Relaxed structures from a DFT study of Fe on Hf's site in HfO2 (Pca21)

They can include metastable forms and reference structures, such as a clean host or a free molecule. Learned potentials proposed many of the starting structures, and made any amorphous part.

A periodic cell (FeHf63O128, charge -3, atomic moments summing to 3.1 μB), relaxed in r2SCAN with forces of up to 0.11 eV/Å left:
192
Lattice="0 10.0601 10.1175 0 10.0601 -10.1175 -10.4923 10.0601 0" pbc="T T T"
O -1.295 10.249 -8.855
O -3.845 14.905 -8.858
O -6.455 15.28 -8.86
O -9.069 19.904 -8.817
O -1.931 12.947 -8.27
O -7.155 17.939 -8.286
Hf -0.166 8.963 -7.654
Hf -2.766 11.207 -7.633
Hf -5.412 13.917 -7.598
Hf -8.048 16.277 -7.578
O -1.389 10.267 -6.327
O -4.04 14.901 -6.328
O -6.662 15.267 -6.327
O -9.25 19.868 -6.29
O -0.7 7.89 -5.776
O -3.308 12.226 -5.761
O -5.936 12.911 -5.794
O -8.555 17.237 -5.751
O -3.33 17.261 -5.789
O -5.949 17.941 -5.774
O -0.699 12.993 -5.63
O -8.473 22.223 -5.582
Hf -2.42 8.892 -5.072
Hf -5.054 11.237 -5.066
Hf -5.071 16.261 -5.056
Hf -7.702 18.944 -5.058
Hf -10.291 21.318 -5.103
Hf -7.692 13.907 -5.048
Hf -2.459 13.917 -5.038
Hf -10.321 16.272 -5.049
O -1.2 5.205 -3.795
O -3.817 9.875 -3.809
O -6.438 10.225 -3.819
O -1.197 10.265 -3.813
O -9.048 14.915 -3.794
O -3.834 14.915 -3.787
O -6.444 15.279 -3.792
O -1.206 15.282 -3.787
O -9.084 19.926 -3.786
O -3.828 19.93 -3.802
O -6.458 20.312 -3.799
O -9.07 24.969 -3.771
O -1.915 7.897 -3.253
O -7.136 12.897 -3.284
O -4.548 17.273 -3.253
O -1.908 17.913 -3.301
O -4.54 12.23 -3.246
O -1.947 12.943 -3.197
O -9.795 17.27 -3.245
O -7.175 17.947 -3.238
O -9.812 22.281 -3.206
O -7.168 23.004 -3.197
Hf -0.177 3.799 -2.488
Hf -2.787 6.205 -2.534
Hf -5.416 8.892 -2.53
Hf -0.169 8.903 -2.544
Hf -8.085 11.207 -2.525
Hf -2.792 11.234 -2.538
Hf -5.44 13.907 -2.514
Hf -0.179 13.918 -2.524
Hf -8.048 16.257 -2.517
Hf -2.795 16.28 -2.52
Hf -5.43 18.95 -2.527
Hf -8.057 21.304 -2.542
O -1.554 20.144 -1.394
O -1.427 5.268 -1.267
O -4.018 9.867 -1.279
O -6.604 10.295 -1.277
O -1.412 10.257 -1.28
O -9.31 14.939 -1.258
O -4.05 14.9 -1.261
O -6.683 15.268 -1.263
O -1.426 15.274 -1.263
O -9.294 19.939 -1.273
O -4.111 19.956 -1.27
O -6.695 20.308 -1.273
O -9.292 24.951 -1.255
O -8.572 12.312 -0.884
O -0.763 2.889 -0.783
O -3.335 7.217 -0.729
O -5.958 7.894 -0.738
O -0.703 7.906 -0.718
O -3.325 12.228 -0.718
O -5.94 12.934 -0.684
O -0.706 12.924 -0.706
O -8.587 17.276 -0.717
O -3.341 17.27 -0.728
O -5.964 17.941 -0.718
O -0.694 17.92 -0.709
O -8.572 22.293 -0.71
O -3.35 22.289 -0.719
O -5.954 22.989 -0.714
O -8.543 27.271 -0.664
Hf -2.406 3.833 -0.004
Hf -5.077 6.212 -0.003
Hf -7.736 8.939 -0.019
Hf -2.448 8.891 -0.011
Hf -5.075 11.229 -0.011
Hf -7.746 13.868 0.028
Hf -2.456 13.918 -0.003
Hf -10.338 16.266 0.004
Hf -5.079 16.258 0.002
Hf -7.707 18.947 -0.006
Hf -2.435 18.978 0.006
Hf -10.321 21.299 -0.009
Hf -5.091 21.301 -0.001
Hf -7.698 23.987 -0.002
Hf -10.311 26.33 0.024
Fe -10.064 11.756 0.415
O -6.447 10.241 1.245
O -1.211 10.252 1.244
O -9.086 19.934 1.242
O -3.879 19.914 1.248
O -1.226 5.24 1.256
O -3.83 9.876 1.252
O -9.086 14.916 1.299
O -3.829 14.904 1.261
O -6.451 15.286 1.276
O -1.208 15.264 1.264
O -6.473 20.31 1.255
O -9.071 24.95 1.278
O -4.537 7.209 1.797
O -1.924 7.888 1.797
O -4.557 12.233 1.817
O -1.926 12.913 1.803
O -9.783 17.271 1.813
O -4.544 17.257 1.815
O -1.899 17.924 1.811
O -7.168 17.951 1.809
O -9.792 22.291 1.8
O -4.538 22.286 1.809
O -7.157 22.975 1.795
O -9.792 27.318 1.83
O -7.199 12.931 1.855
O -9.887 12.093 2.42
Hf -2.798 6.192 2.517
Hf -5.431 8.885 2.523
Hf -0.179 8.885 2.513
Hf -2.806 11.234 2.525
Hf -5.428 13.92 2.535
Hf -0.172 13.917 2.53
Hf -8.039 16.262 2.542
Hf -2.788 16.272 2.531
Hf -5.417 18.952 2.517
Hf -8.041 21.294 2.511
Hf -0.179 3.854 2.575
Hf -8.066 11.212 2.556
O -9.277 19.93 3.748
O -1.418 5.226 3.793
O -4.036 9.871 3.783
O -6.638 10.236 3.79
O -1.418 10.238 3.763
O -9.267 14.898 3.828
O -4.042 14.905 3.789
O -6.653 15.286 3.8
O -1.419 15.278 3.79
O -4.019 19.928 3.776
O -6.652 20.312 3.776
O -9.3 24.959 3.8
O -0.695 7.883 4.316
O -3.327 12.23 4.33
O -0.716 12.91 4.308
O -8.571 17.266 4.348
O -3.322 17.266 4.341
O -5.942 17.947 4.327
O -8.565 22.302 4.295
O -5.931 12.932 4.355
Hf -10.317 21.285 5.026
Hf -2.438 8.878 5.061
Hf -5.072 11.23 5.055
Hf -7.684 13.92 5.094
Hf -2.442 13.915 5.059
Hf -10.317 16.275 5.089
Hf -5.067 16.268 5.059
Hf -7.688 18.954 5.052
O -9.087 19.949 6.246
O -1.197 10.253 6.275
O -3.822 14.908 6.315
O -6.439 15.281 6.326
O -1.932 12.908 6.836
O -9.78 22.306 6.78
O -4.56 12.237 6.857
O -9.786 17.267 6.888
O -4.539 17.269 6.862
O -7.16 17.943 6.855
Hf -0.163 8.938 7.645
Hf -2.789 11.223 7.599
Hf -5.409 13.919 7.596
Hf -8.051 16.285 7.616
O -9.114 19.771 8.738
O -4.036 14.915 8.842
O -6.656 15.28 8.851

A periodic cell (FeHf63O128, charge -1, atomic moments summing to 4.8 μB), relaxed in r2SCAN:
192
Lattice="0 10.0601 10.1175 0 10.0601 -10.1175 -10.4923 10.0601 0" pbc="T T T"
O -1.198 10.281 -8.907
O -3.83 14.903 -8.856
O -6.452 15.275 -8.854
O -9.061 19.924 -8.818
O -1.928 12.941 -8.276
O -7.165 17.945 -8.301
Hf -0.166 8.931 -7.633
Hf -2.778 11.229 -7.61
Hf -5.42 13.915 -7.584
Hf -8.048 16.272 -7.579
O -1.407 10.255 -6.344
O -4.045 14.904 -6.325
O -6.668 15.273 -6.322
O -9.288 19.934 -6.313
O -0.704 7.892 -5.781
O -3.324 12.23 -5.778
O -5.95 12.915 -5.774
O -0.702 12.925 -5.762
O -8.575 17.26 -5.769
O -3.337 17.266 -5.785
O -5.957 17.946 -5.777
O -8.572 22.295 -5.763
Hf -2.439 8.888 -5.068
Hf -5.069 11.229 -5.056
Hf -2.454 13.912 -5.053
Hf -5.077 16.265 -5.053
Hf -7.703 18.947 -5.055
Hf -10.317 21.298 -5.057
Hf -7.702 13.913 -5.045
Hf -10.328 16.271 -5.049
O -1.202 5.206 -3.783
O -3.825 9.872 -3.799
O -6.448 10.241 -3.796
O -1.207 10.245 -3.804
O -9.073 14.905 -3.788
O -3.83 14.906 -3.796
O -6.452 15.275 -3.793
O -1.204 15.269 -3.791
O -9.08 19.934 -3.79
O -3.835 19.927 -3.798
O -6.459 20.308 -3.795
O -9.077 24.967 -3.786
O -1.918 7.881 -3.254
O -1.913 17.926 -3.281
O -4.541 12.234 -3.249
O -7.167 12.914 -3.24
O -1.921 12.914 -3.245
O -9.792 17.267 -3.245
O -4.549 17.265 -3.248
O -7.175 17.944 -3.249
O -9.794 22.292 -3.242
O -7.174 22.98 -3.244
Hf -0.175 3.823 -2.497
Hf -2.794 6.197 -2.519
Hf -5.425 8.884 -2.523
Hf -0.178 8.886 -2.528
Hf -8.079 11.235 -2.488
Hf -2.8 11.233 -2.529
Hf -5.427 13.913 -2.522
Hf -0.178 13.917 -2.522
Hf -8.048 16.261 -2.524
Hf -2.796 16.273 -2.526
Hf -5.431 18.945 -2.525
Hf -8.049 21.296 -2.523
O -1.525 20.199 -1.353
O -1.423 5.193 -1.253
O -4.043 9.874 -1.268
O -1.423 10.244 -1.272
O -6.659 10.254 -1.265
O -9.296 14.909 -1.258
O -4.047 14.902 -1.263
O -6.671 15.276 -1.264
O -1.426 15.269 -1.265
O -9.3 19.935 -1.263
O -4.099 19.947 -1.265
O -6.69 20.303 -1.263
O -9.292 24.963 -1.26
O -0.703 2.807 -0.698
O -3.331 7.206 -0.721
O -5.959 7.89 -0.72
O -0.715 7.879 -0.725
O -3.332 12.232 -0.721
O -8.575 12.252 -0.714
O -5.949 12.92 -0.713
O -0.711 12.915 -0.717
O -8.584 17.266 -0.72
O -3.34 17.27 -0.729
O -5.966 17.941 -0.718
O -0.713 17.921 -0.716
O -8.581 22.297 -0.716
O -3.341 22.29 -0.718
O -5.963 22.977 -0.724
O -8.574 27.322 -0.711
Hf -2.438 3.825 0.017
Hf -5.079 6.209 0.001
Hf -7.732 8.916 0.001
Hf -2.455 8.886 0.002
Hf -5.079 11.234 0.004
Hf -7.703 13.912 0.011
Hf -2.457 13.915 0.005
Hf -10.324 16.263 0.009
Hf -5.074 16.265 0.002
Hf -7.706 18.942 0.005
Hf -2.445 18.966 -0.005
Hf -10.325 21.297 0.004
Hf -5.088 21.297 0.004
Hf -7.701 23.981 0.005
Hf -10.321 26.329 0.012
Fe -10.255 11.353 0.1
O -1.203 5.222 1.271
O -3.833 9.875 1.26
O -1.21 10.246 1.255
O -6.453 10.25 1.262
O -9.075 14.91 1.271
O -3.826 14.91 1.265
O -6.449 15.284 1.271
O -1.209 15.278 1.269
O -9.08 19.936 1.263
O -3.838 19.934 1.259
O -6.458 20.305 1.264
O -9.075 24.961 1.272
O -4.542 7.205 1.808
O -1.919 7.885 1.803
O -4.542 12.239 1.809
O -7.16 12.921 1.815
O -1.92 12.915 1.81
O -9.785 17.27 1.808
O -4.538 17.268 1.81
O -7.165 17.949 1.813
O -1.912 17.961 1.818
O -9.79 22.294 1.811
O -4.539 22.296 1.809
O -7.161 22.972 1.805
O -9.789 27.327 1.813
O -9.777 12.246 1.854
Hf -0.173 3.862 2.545
Hf -2.797 6.201 2.531
Hf -5.428 8.884 2.53
Hf -0.177 8.888 2.53
Hf -8.048 11.233 2.529
Hf -2.802 11.234 2.533
Hf -5.419 13.921 2.536
Hf -0.174 13.917 2.537
Hf -8.044 16.27 2.541
Hf -2.791 16.277 2.535
Hf -5.417 18.949 2.535
Hf -8.043 21.296 2.532
O -1.425 5.221 3.801
O -4.046 9.877 3.788
O -6.666 10.246 3.794
O -1.419 10.245 3.778
O -9.289 14.914 3.804
O -4.042 14.908 3.795
O -6.666 15.28 3.797
O -1.422 15.278 3.799
O -9.285 19.933 3.79
O -4.032 19.932 3.786
O -6.66 20.31 3.791
O -9.297 24.967 3.8
O -0.707 7.885 4.324
O -3.333 12.235 4.339
O -5.955 12.919 4.341
O -0.712 12.913 4.335
O -8.574 17.271 4.348
O -3.329 17.267 4.341
O -5.95 17.948 4.341
O -8.574 22.299 4.327
Hf -2.447 8.883 5.063
Hf -5.078 11.234 5.063
Hf -7.699 13.92 5.069
Hf -2.449 13.913 5.07
Hf -10.324 16.279 5.081
Hf -5.073 16.267 5.066
Hf -7.695 18.957 5.07
Hf -10.32 21.291 5.057
O -1.204 10.25 6.294
O -3.827 14.906 6.323
O -6.451 15.277 6.323
O -9.078 19.939 6.324
O -9.786 22.303 6.843
O -4.558 12.238 6.86
O -1.924 12.912 6.875
O -9.791 17.271 6.881
O -4.54 17.261 6.873
O -7.164 17.945 6.867
Hf -0.179 8.925 7.633
Hf -2.801 11.22 7.594
Hf -5.421 13.917 7.592
Hf -8.052 16.275 7.6
O -4.048 14.905 8.849
O -6.669 15.277 8.853
O -9.288 19.942 8.871

A periodic cell (FeHf63O128, charge +1, atomic moments summing to 2.9 μB), relaxed in r2SCAN with forces of up to 0.16 eV/Å left:
192
Lattice="0 10.0601 10.1175 0 10.0601 -10.1175 -10.4923 10.0601 0" pbc="T T T"
O -1.039 10.304 -9.023
O -3.825 14.894 -8.855
O -6.452 15.276 -8.844
O -1.908 12.938 -8.267
O -7.168 17.962 -8.302
Hf -0.153 8.919 -7.641
Hf -2.796 11.261 -7.581
Hf -5.43 13.915 -7.566
Hf -8.042 16.256 -7.575
O -1.399 10.251 -6.395
O -9.262 19.935 -6.353
O -4.043 14.901 -6.323
O -6.673 15.266 -6.313
O -0.696 7.899 -5.802
O -3.335 12.224 -5.781
O -5.958 12.911 -5.763
O -0.707 12.906 -5.786
O -8.577 17.256 -5.777
O -3.341 17.266 -5.795
O -5.954 17.936 -5.781
O -8.589 22.313 -5.815
Hf -2.44 8.886 -5.079
Hf -10.331 16.283 -5.06
Hf -7.696 18.932 -5.054
Hf -10.315 21.285 -5.068
Hf -5.081 11.221 -5.045
Hf -7.704 13.899 -5.041
Hf -2.456 13.903 -5.047
Hf -5.077 16.257 -5.047
O -1.191 5.208 -3.777
O -3.834 9.855 -3.8
O -6.459 10.246 -3.779
O -1.213 10.235 -3.831
O -9.092 14.885 -3.78
O -3.832 14.893 -3.793
O -1.206 15.245 -3.795
O -6.461 15.259 -3.789
O -9.085 19.922 -3.808
O -3.834 19.912 -3.797
O -6.46 20.296 -3.79
O -9.073 24.956 -3.786
O -1.918 7.859 -3.277
O -1.922 12.896 -3.252
O -7.174 17.928 -3.256
O -1.904 17.895 -3.316
O -9.793 22.281 -3.266
O -7.173 22.966 -3.256
O -4.549 12.224 -3.244
O -7.189 12.906 -3.212
O -9.784 17.248 -3.244
O -4.549 17.252 -3.25
Hf -0.138 3.841 -2.566
Hf -2.78 6.181 -2.505
Hf -5.42 8.869 -2.525
Hf -0.189 8.869 -2.542
Hf -8.07 11.219 -2.494
Hf -2.807 11.221 -2.532
Hf -5.428 13.903 -2.522
Hf -0.174 13.899 -2.523
Hf -8.039 16.258 -2.526
Hf -2.794 16.257 -2.533
Hf -5.43 18.939 -2.519
Hf -8.05 21.283 -2.527
O -1.638 20.084 -1.431
O -4.059 9.865 -1.261
O -6.708 10.202 -1.258
O -1.431 10.215 -1.285
O -4.052 14.885 -1.259
O -6.66 15.272 -1.259
O -1.428 15.254 -1.266
O -9.313 19.912 -1.267
O -4.145 19.956 -1.254
O -6.716 20.29 -1.256
O -9.29 24.965 -1.259
O -1.403 5.025 -1.239
O -9.284 14.832 -1.236
O -0.73 7.817 -0.759
O -8.591 27.371 -0.757
O -3.317 7.169 -0.713
O -5.946 7.875 -0.707
O -3.34 12.227 -0.721
O -5.995 12.885 -0.722
O -0.717 12.899 -0.721
O -8.58 17.229 -0.717
O -3.344 17.269 -0.749
O -5.975 17.927 -0.722
O -0.723 17.897 -0.726
O -8.586 22.295 -0.728
O -3.298 22.284 -0.717
O -5.956 22.971 -0.727
O -0.559 2.51 -0.594
O -8.537 12.161 -0.562
Hf -5.08 6.188 0
Hf -7.683 8.863 0.027
Hf -2.452 8.868 -0.002
Hf -5.067 11.227 0.014
Hf -2.458 13.91 0.007
Hf -7.671 13.951 0.044
Hf -10.312 16.249 0.016
Hf -5.065 16.265 -0.005
Hf -7.705 18.926 0.01
Hf -2.465 18.942 -0.018
Hf -10.318 21.286 0.001
Hf -5.095 21.292 0.011
Hf -7.702 23.971 0.005
Hf -10.323 26.317 -0.002
Hf -2.494 3.813 0.072
Fe -10.065 11.326 0.198
O -9.034 9.964 1.241
O -1.203 10.234 1.242
O -1.204 5.216 1.274
O -3.815 9.868 1.262
O -6.422 10.244 1.282
O -9.077 14.897 1.293
O -3.82 14.917 1.273
O -6.448 15.274 1.266
O -1.201 15.291 1.273
O -9.067 19.933 1.271
O -3.781 19.967 1.266
O -6.434 20.29 1.269
O -9.072 24.964 1.272
O -4.541 7.196 1.804
O -1.912 7.881 1.8
O -9.781 12.235 1.779
O -4.534 12.242 1.802
O -7.157 12.934 1.838
O -1.91 12.918 1.812
O -9.779 17.264 1.794
O -4.516 17.282 1.79
O -7.155 17.939 1.823
O -1.897 17.996 1.822
O -9.784 22.29 1.811
O -4.527 22.319 1.802
O -7.156 22.963 1.805
O -9.753 27.36 1.777
Hf -2.8 6.215 2.541
Hf -5.393 8.876 2.544
Hf -0.168 8.887 2.527
Hf -2.788 11.233 2.531
Hf -0.168 13.912 2.54
Hf -2.78 16.284 2.538
Hf -5.408 18.941 2.545
Hf -8.038 21.29 2.541
Hf -0.187 3.902 2.569
Hf -7.966 11.238 2.563
Hf -5.398 13.924 2.552
Hf -8.041 16.278 2.561
O -1.422 5.208 3.796
O -4.031 9.878 3.789
O -6.646 10.242 3.806
O -1.405 10.247 3.767
O -9.296 14.922 3.815
O -4.03 14.91 3.802
O -6.657 15.278 3.799
O -1.417 15.276 3.805
O -9.281 19.924 3.813
O -4.033 19.935 3.792
O -6.656 20.304 3.801
O -9.29 24.969 3.801
O -0.709 7.876 4.305
O -3.325 12.235 4.342
O -5.956 12.905 4.336
O -3.331 17.271 4.331
O -5.946 17.945 4.347
O -8.571 22.289 4.335
O -0.7 12.914 4.35
O -8.574 17.269 4.351
Hf -2.439 8.884 5.052
Hf -5.069 11.228 5.073
Hf -7.695 13.923 5.069
Hf -2.444 13.909 5.076
Hf -10.329 16.288 5.1
Hf -5.063 16.265 5.077
Hf -7.694 18.95 5.078
Hf -10.318 21.286 5.063
O -1.2 10.24 6.277
O -3.813 14.899 6.335
O -6.447 15.265 6.322
O -9.069 19.909 6.382
O -4.552 12.238 6.855
O -1.886 12.9 6.897
O -4.526 17.241 6.891
O -9.791 17.259 6.877
O -7.143 17.925 6.858
O -9.764 22.292 6.859
Hf -0.226 8.902 7.63
Hf -2.811 11.214 7.584
Hf -5.424 13.907 7.593
Hf -8.053 16.263 7.586
O -4.051 14.889 8.86
O -6.674 15.276 8.857
O -9.456 20.097 8.925

A periodic cell (FeHf63O128, charge +3, atomic moments summing to 1 μB), relaxed in r2SCAN:
192
Lattice="0 10.0601 10.1175 0 10.0601 -10.1175 -10.4923 10.0601 0" pbc="T T T"
O -1.101 10.368 -8.932
O -3.844 14.9 -8.832
O -6.461 15.265 -8.836
O -1.947 12.969 -8.218
O -7.125 17.916 -8.227
Hf -0.158 8.919 -7.63
Hf -2.798 11.261 -7.564
Hf -5.423 13.902 -7.561
Hf -8.054 16.218 -7.556
O -1.403 10.246 -6.366
O -9.256 19.918 -6.401
O -4.04 14.897 -6.309
O -6.663 15.27 -6.311
O -0.7 7.895 -5.821
O -3.343 12.219 -5.766
O -5.967 12.902 -5.774
O -0.705 12.912 -5.755
O -8.575 17.251 -5.771
O -3.344 17.269 -5.786
O -8.569 22.275 -5.804
O -5.933 17.947 -5.742
Hf -2.451 8.89 -5.064
Hf -7.707 13.917 -5.064
Hf -10.331 16.296 -5.056
Hf -10.311 21.28 -5.067
Hf -5.083 11.215 -5.043
Hf -2.455 13.893 -5.039
Hf -5.074 16.253 -5.036
Hf -7.688 18.928 -5.049
O -1.203 5.222 -3.793
O -3.849 9.848 -3.784
O -1.218 10.237 -3.814
O -6.473 10.261 -3.763
O -9.09 14.897 -3.785
O -3.843 14.876 -3.782
O -6.463 15.264 -3.785
O -1.215 15.251 -3.786
O -9.085 19.915 -3.82
O -3.851 19.919 -3.808
O -6.456 20.295 -3.785
O -9.08 24.928 -3.794
O -1.914 7.86 -3.273
O -7.172 12.923 -3.266
O -1.938 17.896 -3.289
O -9.787 22.271 -3.257
O -4.557 12.225 -3.247
O -1.933 12.897 -3.229
O -4.54 17.239 -3.231
O -9.786 17.251 -3.235
O -7.163 17.931 -3.243
O -7.158 22.955 -3.246
Hf -0.142 3.895 -2.588
Hf -2.791 6.193 -2.502
Hf -5.459 8.86 -2.513
Hf -0.19 8.877 -2.527
Hf -2.824 11.217 -2.516
Hf -8.016 11.306 -2.533
Hf -5.422 13.909 -2.526
Hf -0.178 13.884 -2.518
Hf -2.814 16.212 -2.52
Hf -8.035 16.263 -2.515
Hf -5.417 18.931 -2.52
Hf -8.045 21.273 -2.524
O -1.407 5.065 -1.252
O -6.902 10.107 -1.252
O -1.451 10.211 -1.264
O -6.677 15.235 -1.25
O -1.431 15.253 -1.254
O -9.293 19.909 -1.254
O -4.002 19.933 -1.273
O -1.536 20.227 -1.297
O -6.655 20.29 -1.254
O -9.292 24.985 -1.258
O -4.128 9.881 -1.245
O -9.294 14.809 -1.235
O -4.066 14.875 -1.248
O -6.083 12.799 -0.788
O -0.754 17.917 -0.758
O -8.654 27.452 -0.83
O -3.314 7.173 -0.702
O -5.939 7.839 -0.69
O -0.725 7.833 -0.738
O -3.365 12.234 -0.707
O -0.714 12.895 -0.706
O -8.572 17.22 -0.704
O -3.347 17.233 -0.718
O -5.956 17.928 -0.722
O -8.576 22.286 -0.723
O -3.265 22.3 -0.749
O -5.931 22.959 -0.708
O -8.7 12.067 -0.612
O -0.658 2.684 -0.448
Hf -5.064 6.163 0.02
Hf -2.452 8.865 0.026
Hf -5.076 11.235 0.05
Hf -7.709 13.899 0.032
Hf -2.457 13.902 0.018
Hf -10.314 16.25 0.021
Hf -5.095 16.247 0.015
Hf -7.694 18.928 0.017
Hf -2.498 18.864 0.05
Hf -10.316 21.281 0.018
Hf -5.068 21.268 0.015
Hf -7.698 23.95 0.02
Hf -10.333 26.313 -0.002
Hf -2.506 3.857 0.079
Hf -7.61 8.743 0.138
Fe -10.213 11.411 0.313
O -9.084 9.97 1.081
O -1.226 5.233 1.272
O -3.803 9.873 1.281
O -6.411 10.199 1.299
O -1.189 10.233 1.27
O -9.097 14.869 1.285
O -3.835 14.902 1.281
O -6.474 15.231 1.255
O -1.208 15.3 1.275
O -9.059 19.919 1.307
O -3.791 19.949 1.273
O -6.429 20.288 1.274
O -9.088 24.966 1.262
O -9.728 27.385 1.743
O -4.525 7.196 1.809
O -1.906 7.891 1.833
O -4.535 12.237 1.811
O -7.161 12.882 1.796
O -1.915 12.924 1.82
O -9.789 17.248 1.812
O -4.522 17.276 1.794
O -7.149 17.919 1.809
O -1.9 17.985 1.813
O -9.783 22.288 1.822
O -4.529 22.309 1.783
O -7.167 22.963 1.825
O -9.789 12.226 1.874
Hf -7.983 11.202 2.535
Hf -2.773 11.237 2.541
Hf -0.177 13.908 2.536
Hf -8.046 16.259 2.548
Hf -2.8 16.262 2.547
Hf -0.209 3.905 2.572
Hf -2.8 6.215 2.554
Hf -5.356 8.865 2.58
Hf -0.157 8.88 2.561
Hf -5.412 13.918 2.555
Hf -5.422 18.934 2.561
Hf -8.041 21.29 2.568
O -1.414 5.214 3.805
O -4.019 9.882 3.8
O -6.641 10.238 3.807
O -1.409 10.248 3.793
O -9.285 14.891 3.803
O -4.034 14.909 3.805
O -6.661 15.267 3.796
O -1.421 15.272 3.8
O -4.04 19.934 3.797
O -6.673 20.286 3.816
O -9.294 24.966 3.797
O -9.294 19.924 3.889
O -5.955 12.903 4.329
O -8.585 17.26 4.334
O -3.34 17.268 4.336
O -0.714 7.877 4.355
O -3.327 12.232 4.358
O -0.707 12.911 4.352
O -5.966 17.944 4.357
O -8.584 22.284 4.363
Hf -2.459 8.893 5.038
Hf -5.091 11.224 5.056
Hf -7.698 13.894 5.065
Hf -2.456 13.923 5.064
Hf -10.329 16.233 5.051
Hf -5.076 16.269 5.086
Hf -7.711 18.927 5.106
Hf -10.34 21.309 5.103
O -1.226 10.22 6.326
O -3.821 14.894 6.342
O -6.455 15.256 6.328
O -9.075 19.886 6.542
O -9.783 17.209 6.823
O -7.145 17.892 6.844
O -4.541 12.241 6.858
O -1.869 12.906 6.886
O -4.537 17.247 6.9
O -9.759 22.322 6.867
Hf -0.254 8.727 7.52
Hf -2.855 11.271 7.511
Hf -5.433 13.917 7.604
Hf -8.041 16.226 7.573
O -0.099 10.37 8.904
O -4.048 14.884 8.875
O -6.681 15.265 8.866

A periodic cell (FeHf31O64, charge -3, atomic moments summing to 3 μB), relaxed in r2SCAN with forces of up to 0.20 eV/Å left:
96
Lattice="10.4923 0 0 5.2462 -10.0601 0 5.2462 0 -10.1175" pbc="T T T"
Hf 13.261 -6.222 -10.105
Hf 18.587 -6.243 -10.112
Hf 10.651 -3.852 -10.1
Hf 15.922 -3.875 -10.086
Hf 8.016 -1.152 -10.099
Hf 13.3 -1.16 -10.092
O 14.512 -9.885 -8.857
O 11.856 -0.219 -8.864
O 19.691 -9.899 -8.836
O 11.901 -5.224 -8.837
O 17.143 -5.245 -8.83
O 14.528 -4.85 -8.83
O 9.279 -4.842 -8.838
O 6.672 -0.276 -8.776
O 16.44 -7.911 -8.295
O 8.563 -7.188 -8.272
O 13.828 -7.224 -8.314
O 5.936 -2.883 -8.272
O 11.2 -2.869 -8.282
O 8.591 -2.207 -8.267
O 13.824 -2.207 -8.284
O 11.227 -7.875 -8.06
Hf 12.883 -8.899 -7.592
Hf 18.218 -8.922 -7.632
Hf 15.566 -6.219 -7.587
Hf 7.683 -3.874 -7.571
Hf 12.943 -3.87 -7.566
Hf 10.303 -1.177 -7.588
Hf 5.077 -1.12 -7.63
Hf 10.316 -6.228 -7.549
O 9.09 -9.861 -6.311
O 14.33 -9.889 -6.334
O 6.431 -5.223 -6.3
O 11.696 -5.221 -6.291
O 9.052 -4.847 -6.286
O 14.318 -4.845 -6.307
O 6.448 -0.201 -6.28
O 11.724 -0.209 -6.346
O 7.183 -7.895 -5.816
O 15.028 -7.206 -5.796
O 7.168 -2.858 -5.758
O 4.539 -2.17 -5.761
O 9.802 -2.175 -5.762
O 12.452 -7.929 -5.667
O 9.797 -7.183 -5.707
O 12.416 -2.864 -5.748
Hf 15.928 -8.891 -5.089
Hf 10.668 -8.885 -5.036
Hf 8.025 -6.233 -5.013
Hf 13.298 -6.212 -5.028
Hf 10.664 -3.853 -5.015
Hf 5.418 -3.846 -5.031
Hf 8.053 -1.171 -5.043
Hf 13.301 -1.166 -5.043
O 9.29 -9.897 -3.795
O 14.537 -9.845 -3.813
O 6.704 -5.164 -3.782
O 11.919 -5.217 -3.772
O 9.305 -4.853 -3.764
O 14.548 -4.855 -3.775
O 6.672 -0.194 -3.771
O 11.882 -0.162 -3.828
O 5.978 -7.805 -3.38
O 8.588 -2.188 -3.269
O 11.183 -7.905 -3.208
O 8.582 -7.223 -3.234
O 13.809 -7.201 -3.237
O 11.196 -2.855 -3.215
O 5.948 -2.837 -3.23
O 3.322 -2.18 -3.234
Hf 7.604 -8.888 -2.45
Hf 12.958 -8.897 -2.509
Hf 5.066 -6.245 -2.459
Hf 10.312 -6.223 -2.503
Hf 12.934 -3.851 -2.488
Hf 7.708 -3.836 -2.504
Hf 5.066 -1.155 -2.508
Hf 10.332 -1.113 -2.466
O 14.219 -9.995 -1.333
O 9.112 -9.829 -1.254
O 6.443 -5.182 -1.255
O 11.701 -5.241 -1.256
O 9.065 -4.853 -1.251
O 1.392 -0.417 -1.317
O 6.424 -0.19 -1.257
O 3.837 -4.797 -1.247
O 7.184 -7.819 -0.789
O 4.492 -7.158 -0.759
O 12.402 -7.913 -0.693
O 9.807 -7.18 -0.686
O 7.155 -2.852 -0.701
O 4.537 -2.159 -0.701
O 9.791 -2.212 -0.698
O 1.946 -2.933 -0.64
Fe 5.432 -8.95 -0.17
Hf 10.648 -8.895 -0.002
